Computed values

We ran WC on monoclinic Ge3Pd4Si (#6) and found that its near-Fermi-level density of states (DOS, window half-width ≈ 0.4 eV) is 0.282 states/eV per atom.
When orthorhombic BNi (#63) is calculated with DFT-PBE (remark: doubtful: it includes the strain energy of another functional's geometry), the formation enthalpy is -0.2 eV atom⁻¹. Experiment gives it a formation enthalpy of -46 kJ/mol (quoted from thermochemical reference data).